Calculated properties

DFT-PBEsol run on chalcopyrite lithium aluminum ditelluride finished: B0 = 30 GPa
GLLB-SC run on In2AlN3 in P3m1, on the lattice of Ga2AlN3 finished: computed direct band gap = 1.764 eV
DFT-PBEsol run on TaMoN2 in Imm2 finished: formation energy from the elements = -0.94 eV/atom
Stillinger-Weber (force field) run on cadmium(II) telluride finished: volume = 34.4 Å^3/atom [observed: volume = 34.01 Å³/atom (diffraction)]
DFT-PBEsol run on hexagonal lanthanum oxysulphide in P-3m1, no. 164, at 6 GPa finished: computed bandgap energy = 3.07 eV
DFT-PBE run on zinc-blende ZnSe in F-43m, +1.6% biaxial strain in the (001) plane finished: E(ε) − E(0) = 2.405 meV atom⁻¹
PET-OMat-S (machine-learned potential) run on LiNaSe in F-43m, no. 216 finished: enthalpy of mixing ΔH_mix from the Fm-3m end members Li2Se and Na2Se = 62.66 meV atom⁻¹
GW (G₀W₀@PBEsol) run on magnesium monoxide, +2% (110) biaxial strain finished: computed direct band gap = 6.740 eV [observed: unstrained MgO (Fm-3m): band gap = 7.77 eV]
optB86b-vdW run on L12 Pt3Lu in Pm-3m, no. 221 (remark: doubtful) finished: average vF = 3.894 10⁵ m/s
DFT-PBE run on rock salt barium monotelluride in Fm-3m, no. 225, at 2 GPa finished: computed direct band gap = 1.772 eV
DFT-PBEsol run on alpha-titanium in P63/mmc, no. 194 finished: B0 = 119 GPa [observed: bulk modulus = 109.4 GPa (isothermal, piston-cylinder compression)]
DFT-PBEsol run on InSbNAs in P3m1 (remark: without LO-TO splitting) finished: highest optical phonon frequency at Γ = 449 cm-1
DFT-PBEsol run on Al3NP2 in Imm2 (remark: doubtful: the gap is so narrow that the bands may be inverted) finished: orientationally averaged effective hole mass (harmonic average) = 0.499 mₑ
DFT-PBEsol run on body-centered cubic vanadium metal, under uniaxial strain of +1.5% in the [001] direction finished: density of electronic states g(E) within roughly 0.2 eV on either side of the Fermi level = 1.716 states/eV per atom, average vF = 4.064 10⁵ m/s, orientationally averaged unscreened plasma frequency = 8.366 eV, ab-plane unscreened plasma frequency = 8.404 eV, ωp ∥ c = 8.289 eV, direction-averaged ρλ = 3.396 10⁻¹⁶ Ω m² [observed: unstrained V (Im-3m): plasma energy = 5.29 eV (from infrared Drude fit, optical), plasma energy = 5.16 eV (Drude fit by eye to infrared optical constants), plasma energy = 4.92 eV (from infrared Drude fit, optical)]
DFT-HSE06 run on GaInN2 in R3m, no. 160 finished: computed bandgap energy = 1.27 eV [observed: In0.5Ga0.5N (alloy, wurtzite, P63mc): band gap = 1.75 eV (film, 295 K, optical absorption)]
revPBE run on CsCl-type ZnY finished: volume = 23.2 Å^3/atom [observed: volume = 22.90 Å³/atom (diffraction)]